Simulation summary

r2SCAN+rVV10 predicts that Ca₃Cu₂O₅ (Immm) has a density of states within about 0.4 eV of the Fermi level of 0.187 states/eV per atom.
SCAN predicts that La₂Ir₂Cu (Immm) (remark: doubtful: it includes the strain energy of another functional's geometry) has a formation energy of -0.66 eV/atom.
GGA-PBEsol predicts that BaHgS₂ (R3̄m) has a formation energy of -1.13 eV/atom.
HSE06 gives ordered Cs₀.₅K₀.₅CdAs₀.₂₅P₀.₇₅ (Cm) (at 2 GPa) a volume of 29.1 Å³/atom.
HSE06 predicts that ordered CaCuP₀.₅As₀.₅ (P6̄m2) (remark: without LO-TO splitting) has a highest zone-center phonon frequency of 261 cm-1.
HSE03 gives Ta₃Mn (Cmmm) a density of states within about 0.2 eV of the Fermi level of 0.626 states/eV per atom and a mean Fermi velocity of 5.823 10⁵ m/s.
GGA-PBEsol gives MgZrIrIn (F-43m) an elastic constant C44 of 97.48 GPa and a Poisson's ratio (Hill average) of 0.335.
EAM (force field) gives Zr₃Mg₂ (R3̄m) a bulk modulus of 122 GPa.
MS2 gives zinc-blende CdTe (F4̄3m) (+2% axial strain in the [001] direction) a volume of 34.4 Å³/atom. Experiment gives unstrained CdTe (F-43m) a volume of 34.01 Å³/atom (diffraction).
PBEsol+SOC predicts that ordered Ba₀.₅Sr₀.₅AgP (P3̄m1) has a lowest optical phonon at the zone centre (negative if imaginary) of 77.38 cm⁻¹.
HSE06 gives Hf₃S₅Te (P3m1) (remark: doubtful: it includes the strain energy of another functional's geometry) a formation energy of -1.61 eV/atom.
r²SCAN gives FeB-type ZrGe a formation energy of -0.88 eV/atom.
GGA-PBEsol gives CdTi₂Mo (P4/mmm) an elastic constant C13 of 94.78 GPa, an elastic constant C33 of 152.4 GPa, an elastic constant C44 of 29.93 GPa, a Drude plasma energy (mean over directions) of 3.972 eV, a Drude plasma energy (in the basal plane) of 3.988 eV and a resistivity times mean free path, ρλ (mean over directions) of 11.79 10⁻¹⁶ Ω m².
N12 predicts that HfSn₂GeO₈ (P2/m) has a calculated smallest direct gap of 1.822 eV.
optB88-vdW predicts that TiSe2 (R-3m) (remark: without LO-TO splitting) has a highest zone-center phonon frequency of 283 cm-1.
PET-MAD-S 1.6 (machine-learned potential) gives KGaS₂ (I4/mcm) (remark: without LO-TO splitting) a highest zone-center phonon frequency of 381 cm-1.
LDA gives MnPd₂Pb (Fm3̄m) (fixed MnPd₂Sn cell) a density of states within about 0.2 eV of the Fermi level of 0.531 states/eV per atom, a mean Fermi velocity of 5.592 10⁵ m/s, a spin polarisation near the Fermi level of -16.96 % and a largest spin moment on one atom of 3.784 μB.
r²SCAN gives Y₂ScZrP₄ (P2/m) a volume of 20.6 Å³/atom.
PET-OMAD-S (machine-learned potential) predicts that KAlSe₂ (I4/mcm) has an elastic constant C44 of 14.13 GPa, a Poisson's ratio (Hill average) of 0.235, a longitudinal speed of sound in a polycrystal of 3.653 km/s, a transverse speed of sound in a polycrystal of 2.151 km/s and an elastic Debye temperature of 241.8 K.
SevenNet-0 (machine-learned potential) predicts that Rh₃CuAl₄ (P4/mmm) has an elastic constant C44 of 44.81 GPa, a Poisson's ratio (Hill average) of 0.406, a longitudinal speed of sound in a polycrystal of 5.354 km/s, a transverse speed of sound in a polycrystal of 2.126 km/s and an elastic Debye temperature of 301.4 K.
GGA-PBEsol predicts that CdAlAsSe (R3m) ((0001) plane strained biaxially by -3%, remaining dimensions unchanged) has an energy relative to the unstrained cell of 21.32 meV/atom and a mean in-plane stress, positive in tension of -4.780 GPa.
WC gives Ca₂Ag₃ (P3̄m1) a calculated band gap of 0.00 eV.
MACE-MPA-0 (machine-learned potential) predicts that ordered Rb₀.₅Li₀.₅I (Cmcm) has a volume of 41.6 Å³/atom.
r²SCAN predicts that Ba₂LaRuO₆ (R3̄) (-1% axial strain in the [112̄0] direction) (remark: not the ground state) has a volume of 15.7 Å³/atom. When unstrained Ba2LaRuO6 (P-1) is measured, the volume is 15.59 Å³/atom (diffraction).
r²SCAN gives Cd3SnTe4 (R-3m) (on the lattice of Pb3SnTe4) a density of states within about 0.2 eV of the Fermi level of 0.183 states/eV per atom.
sX-LDA predicts that stannite Ag₂ZnSiSe₄ has a calculated band gap of 1.34 eV.
r²SCAN predicts that Zr₂WIn (P4/mmm) has a density of states within about 0.2 eV of the Fermi level of 0.521 states/eV per atom, a mean Fermi velocity of 4.477 10⁵ m/s, a shear modulus (Hill average) of 53.05 GPa, a Young's modulus (Hill average) of 139.9 GPa, an elastic constant C11 of 211.2 GPa and an elastic constant C12 of 101.5 GPa.
HSE06 predicts that CaInVF₆ (P312) (-1.5% axial strain in the [0001] direction) has a lattice constant a of 5.742 Å, a density of 3.233 g/cm³, a mean distance to the nearest neighbour of 2.080 Å, a shortest distance from Ca to its first shell of neighbours of 2.270 Å, a longest distance from Ca to its first shell of neighbours of 2.270 Å and a mean transverse strain of 0.270 %.
GGA-PBEsol gives chalcopyrite CuAlSe2 (I-42d) (-2% biaxial strain in the (100) plane) (remark: doubtful) a static dielectric constant of 10.1. As measured, unstrained CuAlSe2 (I-42d) has a static permittivity of 8.28 (in the basal plane, polarised infrared reflectivity).
GGA-PBEsol predicts that AgZn3InTe5 (P1) (remark: without LO-TO splitting) has a highest zone-center phonon frequency of 191 cm-1.
r²SCAN predicts that ordered ScTe₀.₅Se₁.₅ (P1) ((010) in-plane biaxial strain of -3%) has a calculated band gap of 0.36 eV.
r²SCAN gives Cs₄AuBr₃ (Cmmm) a lowest optical phonon at the zone centre (negative if imaginary) of 21.76 cm⁻¹.